MoO2 (Pbcn)
functional: DFT-r2SCAN
volume per atom: 10.8 Å3/atom
experiment: MoO2 (P21/c): volume = 10.96 Å³/atom (diffraction)